formula, symmetry, case, theory, remark, result, lab value
zirconium tritelluride, "P2_1/m, #11", -, r2SCAN+rVV10, -, E_form -0.83 eV/atom, -
calcium indium nitride Ca2In2N, "R-3m, #166", -, r2SCAN+rVV10, -, "energy width of the hyperbolic regime 1.05 eV; chroma C* 9; L* value 85; a* (+ red, − green) -1; b* value 9; minimum ħω_p over polarizations 0.42 eV", -
copper aluminum silicide Cu4AlSi, "P2_1/m, #11", -, r2SCAN meta-GGA, -, cell volume per atom 12.0 Å^3/atom, -
C5A3, "Cmc2_1, #36", -, r2SCAN meta-GGA, -, magnetic moment 0.00 Bohr magnetons per atom, -
double perovskite Sr2MgTeO6, "I4/m, #87", -, G0W0 with spin-orbit coupling, -, computed band-gap energy 5.60 eV, -
titanium niobium vanadium oxide TiNbVO6, "Pc, #7", -, HSE06 hybrid DFT, -, computed minimum direct energy gap 2.28 eV, -
HfTiGeO6, "P2_1/c, #14", -, r2SCAN meta-GGA, -, magnetic moment 0.00 Bohr magnetons per atom, -
MgScAlTiO6, "R3, #146", -, r2SCAN meta-GGA, -, E_form -3.36 eV/atom, -
Ta2O3Br3, "Amm2, #38", "gap: G0W0, wavelength: 421, thickness: 500", G₀W₀@r2SCAN, -, computed G0W0 band gap to which the spectrum is shifted 2.54 eV, -
ordered AgIn0.5Ga0.5TeSe, "P1, #1", (1 0 -1) surface, r2SCAN meta-GGA, -, γ_surf 0.30 J/m^2, -
FeNbO4, P21/c, -, r2SCAN+U, -, E_form -2.43 eV/atom, -
α-V2O5, Pmmn, carriers: holes, "PBEsol, with HSE06's band energies", -, hole mobility along the highest-mobility axis (full matrix elements) 12 cm² V⁻¹ s⁻¹; p-type weighted mobility μp(md*/m0)^(3/2) 75 cm² V⁻¹ s⁻¹; hole transport lifetime τtr 10 fs; magnitude of the Seebeck coefficient at a hole concentration of 10¹⁸ cm⁻³ in that model 640 μV K⁻¹; percentage of hole resistivity due to acoustic phonon scattering (rounded to the nearest 5%) 15 %; hole density-of-states effective mass (HSE06 bands) 5.02 m_0, -
thorium aluminum silicide Th5AlSi2, "I4/mcm, #140", -, r2SCAN meta-GGA, -, K0 68 GPa, -
tungsten iron germanide WFeGe, "F-43m, #216", -, r2SCAN meta-GGA, -, magnetic moment 0.00 Bohr magnetons per atom, -
wurtzite beryllium telluride, "P6_3mc, #186", -, G0W0 with spin-orbit coupling, -, computed band-gap energy 3.14 eV, BeTe (F-43m): band gap = 2.8 eV
calcium cadmium oxide Ca3CdO4, "R-3m, #166", -, r2SCAN meta-GGA, -, K0 124 GPa, -
double perovskite Ba2ZnMoO6, -, "temperature: 900, bands: hse06, carriers: electrons, doping: 19", phonons at Γ and the response to a field (r2SCAN+U), -, "relative permittivity εr (static, AMSET input) 38.5; effective polar-mode energy Epo 63 meV", -
bismite (bismuth sesquioxide), -, -, DD-RSH-CAM with spin-orbit coupling, -, "computed DD-RSH-CAM direct–fundamental gap difference Eg,dir − Eg 0.21 eV", -
zinc iron aluminum oxide ZnFeAl4O8, "F-43m, #216", -, r2SCAN+U, -, E_form -2.92 eV/atom, -
titanium vanadium carbide Ti2VC3, "P6_3/mmc, #194", -, r2SCAN meta-GGA, -, magnetic moment 0.10 Bohr magnetons per atom, -
lithium vanadium oxide Li2VO3, "Cc, #9", -, r2SCAN+U, -, magnetic moment 0.17 Bohr magnetons per atom, -
platinum thorium sulfide Pt2ThS4, "I4_1/a, #88", -, r2SCAN+D4, -, computed band-gap energy 1.26 eV, -
Sc7Se8, Fm-3m, -, r2SCAN meta-GGA, -, magnetic moment 0.00 Bohr magnetons per atom, -
aluminum tin oxide Al2SnO5, "Cm, #8", -, r2SCAN meta-GGA, -, ρ 4.32 g/cm3; E_hull (compound itself excluded from the hull) 101 meV per atom; cohesive energy 5.73 eV/atom, -
zirconium sulfide Zr3S4, "Cmmm, #65", (1 1 1) surface, r2SCAN meta-GGA, -, work function 3.84 eV, -
AlB2-type chromium diboride, -, -, r2SCAN meta-GGA, -, elastic shear modulus 198.1 GPa; E-modulus 461 GPa, "shear modulus = 175 GPa (single crystal, 300 K, rectangular parallelepiped resonance), Young's modulus = 422.5 GPa (single crystal, 300 K, rectangular parallelepiped resonance)"
LiSc3O3N, Pm-3m, -, r2SCAN meta-GGA, -, elastic shear modulus 140 GPa; E-modulus 337 GPa, -
Y6Al2CH, "Fm-3m, #225", spin-orbit: if heavy, anisotropic Eliashberg theory in r2SCAN, -, "anisotropic Eliashberg Tc with the r2SCAN functional (incl. SOC correction, if any) 0.0 K", -
magnesium mercury cadmium sulfide Mg4HgCd4S9, "P3m1, #156", (11-22) surface, r2SCAN meta-GGA, perhaps lowered by a distortion, γ_surf 0.61 J/m^2, -
ordered BaHf0.5Ti0.5O3, "P4/mmm, #123", gap: G0W0, "derived from HSE06, and from the Bethe-Salpeter equation (on r2SCAN's bands, from G0W0's gap), with any spin-orbit correction", -, "E_opt (lowest bright exciton, with any SOC correction) 3.42 eV", -
thorium ruthenium carbide ThRu3C, "Pm-3m, #221", (1 1 0) surface, r2SCAN+rVV10, -, γ_surf 2.61 J/m^2, -
KNaGdScS4, "P2/m, #10", -, r2SCAN meta-GGA, the magnetic order is undecided, magnetic moment 0.88 Bohr magnetons per atom, -